Within PBE+D3(BJ), BiTaC2 in R3m, #160 is found to have a ρ_calc of 9.279 g/cc, an average nearest-neighbor distance ⟨d_NN⟩ of 2.121 Å, a cell parameter a of 3.463 Å, a c-axis lattice parameter of 21.40 Å and a mean bond length between the Ta site and its 4 nearest neighbours of 2.061 Å.

ordered In0.5Ga0.5AlSe3 in Pm, #6 was studied in DFT-PBEsol, where its ρ_calc equals 4.589 g/cc, its average nearest-neighbor distance ⟨d_NN⟩ equals 2.398 Å, its cell parameter a equals 6.122 Å, its lattice constant b equals 3.831 Å, its c-axis lattice parameter equals 10.99 Å and its conventional unit-cell parameter β equals 90.18 degrees.

Ca2BiTaO6 in P4/mmm, #123 was studied in DFT-PBE, where its ρ_calc equals 6.154 g/cc, its average nearest-neighbor distance ⟨d_NN⟩ equals 2.228 Å, its cell parameter a equals 4.245 Å, its c-axis lattice parameter equals 8.477 Å and its mean bond length between the Ca site and its 12 nearest neighbours equals 3.005 Å.

Within DFT (LDA), Sc3In2GaN6 in C2/m, #12 is found to have a ρ_calc of 6.431 g/cc, an average nearest-neighbor distance ⟨d_NN⟩ of 2.183 Å, a cell parameter a of 10.03 Å, a lattice constant b of 4.462 Å, a c-axis lattice parameter of 6.324 Å and a conventional unit-cell parameter β of 109.0 degrees.

Within DFT-PBE, Sn2SeTe in P-6m2 is found to have a ρ_calc of 6.004 g/cc, an average nearest-neighbor distance ⟨d_NN⟩ of 3.106 Å, a cell parameter a of 4.302 Å, a c-axis lattice parameter of 7.660 Å and a mean bond length between the Sn site and its 8 nearest neighbours of 3.311 Å.

RuSi2 in Fm-3m was studied in DFT-PBE, where its ρ_calc equals 5.711 g/cc, its average nearest-neighbor distance ⟨d_NN⟩ equals 2.458 Å, its cell parameter a equals 5.676 Å and its mean bond length between the Ru site and its 8 nearest neighbours equals 2.458 Å.

Within DFT-PBEsol, cubic HfO2 in Fm-3m is found to have a ρ_calc of 10.88 g/cc, a cell parameter a of 5.047 Å and a mean bond length between the Hf site and its 8 nearest neighbours of 2.185 Å. When HfO2 (Fm-3m) is measured, the density is 10.43 g/cm³ (cubic) and a = 5.12 Å (fluorite).

Y6InBN8 in C2/m was studied in DFT (LDA), where its ρ_calc equals 5.611 g/cc, its average nearest-neighbor distance ⟨d_NN⟩ equals 2.054 Å, its cell parameter a equals 22.36 Å, its lattice constant b equals 3.491 Å, its c-axis lattice parameter equals 5.919 Å and its conventional unit-cell parameter β equals 99.00 degrees.

Within DFT-PBEsol, ordered Sn0.125Si0.875 in Cm, #8 is found to have a ρ_calc of 3.033 g/cc, an average nearest-neighbor distance ⟨d_NN⟩ of 2.378 Å, a cell parameter a of 14.62 Å, a lattice constant b of 3.917 Å, a c-axis lattice parameter of 6.795 Å and a conventional unit-cell parameter β of 117.5 degrees.

BNbC2 in P63mc, #186 was studied in DFT-PBEsol, where its ρ_calc equals 5.280 g/cc, its average nearest-neighbor distance ⟨d_NN⟩ equals 1.761 Å, its cell parameter a equals 3.064 Å, its c-axis lattice parameter equals 9.883 Å and its mean bond length between the Nb site and its 4 nearest neighbours equals 2.027 Å.

Within DFT-PBEsol, Mg5SeTe4 in I-4 is found to have a ρ_calc of 3.712 g/cc, an average nearest-neighbor distance ⟨d_NN⟩ of 2.685 Å, a cell parameter a of 10.02 Å, a c-axis lattice parameter of 6.337 Å and a mean bond length between the Mg site and its 4 nearest neighbours of 2.746 Å.

Within DFT-PBEsol, PdIrSi in P-62m, #189 is found to have a ρ_calc of 12.93 g/cc, an average nearest-neighbor distance ⟨d_NN⟩ of 2.413 Å, a cell parameter a of 6.273 Å, a c-axis lattice parameter of 3.693 Å and a mean bond length between the Ir site and its 4 nearest neighbours of 2.410 Å.

Within DFT-PBE, Hf3Mo2N5 in Immm, #71 is found to have a ρ_calc of 11.90 g/cc, an average nearest-neighbor distance ⟨d_NN⟩ of 2.215 Å, a cell parameter a of 3.123 Å, a lattice constant b of 4.434 Å, a c-axis lattice parameter of 16.07 Å and a mean bond length between the Mo site and its 6 nearest neighbours of 2.255 Å.

vanadium dioxide in Imma, #74 (alternating spin-up and spin-down (001) planes) was studied in DFT-PBEsol, where its ρ_calc equals 3.056 g/cc and its average nearest-neighbor distance ⟨d_NN⟩ equals 1.788 Å. When VO2 (P21/c) is measured, the density is 4.65 g/cm³.

ordered Zr0.5Ti0.5N in R-3m, #166 was studied in DFT-r2SCAN, where its ρ_calc equals 6.413 g/cc, its average nearest-neighbor distance ⟨d_NN⟩ equals 2.189 Å, its cell parameter a equals 3.132 Å, its c-axis lattice parameter equals 15.28 Å and its minimum Ti–neighbor distance d_min equals 2.165 Å.

Within DFT-PBEsol, Ra2SrP2O8 in R-3m, #166 is found to have a ρ_calc of 6.348 g/cc, an average nearest-neighbor distance ⟨d_NN⟩ of 1.794 Å, a cell parameter a of 5.592 Å, a c-axis lattice parameter of 21.14 Å and a mean bond length between the Ra site and its 10 nearest neighbours of 2.882 Å.

In2YAlN4 in I-42m, #121 was studied in DFT-PBE, where its ρ_calc equals 5.577 g/cc, its average nearest-neighbor distance ⟨d_NN⟩ equals 2.033 Å, its cell parameter a equals 5.027 Å, its c-axis lattice parameter equals 9.462 Å and its mean bond length between the Y site and its 4 nearest neighbours equals 2.264 Å.

Sc2GaN3 in Immm was studied in DFT-PBEsol, where its ρ_calc equals 5.226 g/cc, its average nearest-neighbor distance ⟨d_NN⟩ equals 2.169 Å, its cell parameter a equals 3.111 Å, its lattice constant b equals 4.467 Å, its c-axis lattice parameter equals 9.222 Å and its mean bond length between the Ga site and its 6 nearest neighbours equals 2.182 Å.

VCuI2F in P2/m, #10 was studied in DFT-PBEsol, where its ρ_calc equals 5.736 g/cc, its average nearest-neighbor distance ⟨d_NN⟩ equals 2.403 Å, its cell parameter a equals 3.963 Å, its lattice constant b equals 3.763 Å, its c-axis lattice parameter equals 7.690 Å and its conventional unit-cell parameter β equals 102.2 degrees.

Cs2PbSnBr6 in P4/mmm (P4/mmm order with 67% unlike pairs) was studied in DFT-r2SCAN, where its ρ_calc equals 4.358 g/cc and its average nearest-neighbor distance ⟨d_NN⟩ equals 3.171 Å.

ordered PtGe0.25Si0.75 in R3m, #160 was studied in DFT-PBEsol, where its ρ_calc equals 12.96 g/cc, its average nearest-neighbor distance ⟨d_NN⟩ equals 2.492 Å, its cell parameter a equals 6.957 Å, its c-axis lattice parameter equals 8.593 Å and its mean bond length between the Pt site and its 13 nearest neighbours equals 2.938 Å.

GaB3N3Sb in Pmm2, #25 (at a pressure of 2 GPa) was studied in rev-vdW-DF2, where its ρ_calc equals 4.475 g/cc, its average nearest-neighbor distance ⟨d_NN⟩ equals 1.591 Å and its mean bond length between the Sb site and its 3 nearest neighbours equals 2.032 Å.

CsKAgGaCl6 in P42/mmc, #131 was studied in DFT-PBEsol, where its ρ_calc equals 3.605 g/cc, its average nearest-neighbor distance ⟨d_NN⟩ equals 2.635 Å, its cell parameter a equals 7.198 Å, its c-axis lattice parameter equals 9.996 Å and its mean bond length between the Ga site and its 6 nearest neighbours equals 2.394 Å.

NbPtAl2 in I-4m2 was studied in DFT-PBEsol, where its ρ_calc equals 9.193 g/cc, its average nearest-neighbor distance ⟨d_NN⟩ equals 2.693 Å, its cell parameter a equals 3.808 Å, its c-axis lattice parameter equals 8.519 Å and its mean bond length between the Pt site and its 12 nearest neighbours equals 2.802 Å.

Within DFT-PBEsol, PbHgSSe in R3m, #160 is found to have a ρ_calc of 6.896 g/cc, an average nearest-neighbor distance ⟨d_NN⟩ of 2.672 Å, a cell parameter a of 4.219 Å, a c-axis lattice parameter of 24.32 Å and a mean bond length between the Pb site and its 4 nearest neighbours of 2.929 Å.

ordered BaSi1.5Ge0.5 in C2221, #20 was studied in DFT-PBEsol, where its ρ_calc equals 4.675 g/cc, its average nearest-neighbor distance ⟨d_NN⟩ equals 2.684 Å, its cell parameter a equals 6.563 Å, its lattice constant b equals 14.23 Å and its c-axis lattice parameter equals 6.564 Å.

Within DFT-PBEsol, TiWN2 in P4/mmm, #123 is found to have a ρ_calc of 11.18 g/cc, an average nearest-neighbor distance ⟨d_NN⟩ of 2.121 Å, a cell parameter a of 3.015 Å, a c-axis lattice parameter of 4.242 Å and a mean bond length between the Ti site and its 6 nearest neighbours of 2.128 Å.

Within DFT-PBEsol, W2Nb3 in Fmmm, #69 is found to have a ρ_calc of 12.90 g/cc, an average nearest-neighbor distance ⟨d_NN⟩ of 2.741 Å, a cell parameter a of 3.204 Å, a lattice constant b of 4.529 Å, a c-axis lattice parameter of 22.95 Å and a mean bond length between the Nb site and its 8 nearest neighbours of 2.808 Å.

Ga7PAs6 in R3, #146 was studied in DFT-r2SCAN, where its ρ_calc equals 5.138 g/cc, its average nearest-neighbor distance ⟨d_NN⟩ equals 2.421 Å, its cell parameter a equals 10.54 Å, its c-axis lattice parameter equals 9.759 Å and its mean bond length between the Ga site and its 4 nearest neighbours equals 2.440 Å.

scandium niobate in P21/c, #14 was studied in DFT-PBEsol, where its ρ_calc equals 5.155 g/cc, its average nearest-neighbor distance ⟨d_NN⟩ equals 1.985 Å, its cell parameter a equals 5.093 Å, its lattice constant b equals 5.021 Å, its c-axis lattice parameter equals 5.106 Å and its conventional unit-cell parameter β equals 95.18 degrees.

platinum(IV) sulfide in P-3m1, #164 was studied in PBE+D3(BJ), where its ρ_calc equals 8.313 g/cc, its average nearest-neighbor distance ⟨d_NN⟩ equals 2.392 Å, its cell parameter a equals 3.579 Å, its c-axis lattice parameter equals 4.667 Å and its mean bond length between the S site and its 3 nearest neighbours equals 2.392 Å. Experimentally, it has a density of 7.66 g/cm³ (hexagonal, powder) and a = 3.543, c = 5.039 Å (Cd(OH)2 type, 293 K, X-ray powder diffraction).

Within DFT-PBE, B2 IrGa is found to have a ρ_calc of 15.20 g/cc, an average nearest-neighbor distance ⟨d_NN⟩ of 2.649 Å, a cell parameter a of 3.059 Å and a mean bond length between the Ga site and its 8 nearest neighbours of 2.649 Å. Experiment gives it a = 3.004 Å (diffraction).